r²SCAN predicts that the (331) surface of Os2NbGa intermetallic (Fm-3m, no. 225) has a work function φ of 4.50 eV. r²SCAN predicts that Ta8Fe intermetallic (I4/mmm, no. 139) has an elongation of the Wulff shape of 1.01, a flatness of the minimum-surface-energy crystal shape of 1, a weighted surface energy of the Wulff shape of 2.644 J m⁻², a formation energy at a particle size of 5 nm of 0.379 eV per atom and a sphericity (Wulff construction) of 0.96. Experimentally, TiMn2 (P63/mmc) has a volume of 13.38 Å³/atom (diffraction). r²SCAN predicts that TiMn2 (P63/mmc) has an average volume per atom of 14.2 A^3/atom. an optimally tuned hybrid (PBE-based) predicts that Ag2CdSnSeS3 (Cm) has an optimally tuned αSR of 27.1 % and a WF spread Ω for the orbital used to tune the hybrid of 2.07 Å². r²SCAN gives the rubidium neodymium oxide Rb5NdO4 (Pmmn, no. 59) a theoretical density of 4.05 g/cc and a decomposition energy ΔEd (compound minus competing phases) of 8 meV per atom. r²SCAN gives the (101) surface of Ca2Rh3Al5 intermetallic (Ibam, no. 72) a γ_surf of 1.20 J m⁻². DD-r2SCANH with spin-orbit coupling gives Al4As3CdPSe (R3m, no. 160) a calculated Eg of 2.30 eV. r2SCAN+rVV10 predicts that the lead telluride Pb2Te5 (P1, no. 1) has an average volume per atom of 34.7 A^3/atom. r²SCAN gives an interstitial oxygen atom in uranium zirconium carbide UZrC2 (R-3m, no. 166) a volume occupied by a single inserted O atom of 7.7 Å3 and an O-induced change in net cell magnetic moment (one atom added) of 0.50 Bohr magnetons. r²SCAN predicts that the zirconium gallium silicide Zr15GaSi16 (C2, no. 5) has a theoretical density of 5.56 g/cc, a decomposition energy ΔEd (compound minus competing phases) of 64 meV per atom, an atomisation energy per atom of 5.94 eV per atom and a N(EF) of 0.27 per eV per atom. r²SCAN gives CaFe2O4-type BaHo2O4 a theoretical density of 8.23 g/cc and a decomposition energy ΔEd (compound minus competing phases) of -21 meV per atom. r²SCAN gives Sb8Te9 (R-3m, no. 166) a K0 of 23 GPa. r2SCAN0 predicts that Sr23BeHf4O32 (Cm) has an ε∞ of 3.06, a minimum optical phonon frequency at q = 0 of 67 cm^-1 and a frequency of the highest optical mode at the Γ point (LO–TO splitting included) of 884 cm^-1. r²SCAN gives an interstitial sulfur atom in zirconium copper nitride Zr4CuN2 (Cmcm, no. 63) (remark: with one N atom pushed out of its site) a volume occupied by a single inserted S atom of 21.3 Å3. r2SCAN+D4 gives tetradymite-type Hf2PTe2 a magnetic moment per atom of 0.00 μB/atom. r²SCAN predicts that the actinium palladium silicide AcPdSi (P63/mmc, no. 194) has a theoretical density of 8.27 g/cc, a decomposition energy ΔEd (compound minus competing phases) of -27 meV per atom, an atomisation energy per atom of 5.03 eV per atom and a N(EF) of 0.67 per eV per atom. r2SCAN+rVV10 predicts that Th4PdAg (I422) has a magnetic moment per atom of 0.00 μB/atom. r²SCAN gives the (100) surface of ZrPd6Bi intermetallic (Fm-3m, no. 225) a γ_surf of 1.37 J m⁻². r2SCAN+rVV10 gives the neodymium chromium boride NdCrB4 (Pbam, no. 55) (no spin) a theoretical density of 6.41 g/cc. r²SCAN predicts that Ag3BiSe3 (R3c) has a magnetic moment per atom of 0.00 μB/atom. r²SCAN gives stannite-type CuInS4Zn2 a theoretical density of 4.46 g/cc, a decomposition energy ΔEd (compound minus competing phases) of 5 meV per atom and an atomisation energy per atom of 3.44 eV per atom. r²SCAN predicts that AsO8Pr2V (I-4m2, no. 119) has a K0 of 124 GPa. r²SCAN predicts that the (21-30) surface of Sc2Fe3Al (P63/mmc) has a work function φ of 3.65 eV. HSE06 with spin-orbit coupling predicts that BiInO4 (P2/c) has an offset of the lowest direct bandgap above the fundamental bandgap (HSE06 hybrid functional with spin–orbit interaction) of 0.00 eV and a HSE06 energy gap without minus with spin-orbit interaction of -0.04 eV. r2SCAN+rVV10 gives ScGa2 intermetallic (Cmmm, no. 65) an E_f of -0.59 eV per atom. derived from a search for surface states (r2SCAN) predicts that chalcopyrite CuGaS2 (I-42d, no. 122) (remark: may differ on a face or cut of like energy) has a semilocal Eg(surface)/Eg(bulk) of 100 %. r²SCAN gives Mo2Pd3 intermetallic (I4/mmm, no. 139) an E_f of -0.02 eV per atom. r²SCAN predicts that VCu2 intermetallic (Cmme, no. 67) has a magnetic moment per atom of 0.00 μB/atom. r²SCAN gives the cadmium zinc telluride Cd4ZnTe5 (R3m, no. 160) an average volume per atom of 33.8 A^3/atom. r2SCAN+rVV10 gives Ag2ZrBr6 (R-3) a theoretical density of 5.11 g/cc, a decomposition energy ΔEd (compound minus competing phases) of 6 meV per atom and an atomisation energy per atom of 3.40 eV per atom. r2SCAN+rVV10 predicts that the (021) surface of InRe4C14O14I3 (C2/c) has a γ_surf of 0.12 J m⁻². a fit to the RPA's screening (on r2SCAN's bands) predicts that Al2MgO4 spinel (Fd-3m, no. 227) has a reciprocal screening length of 1.47 Å⁻¹.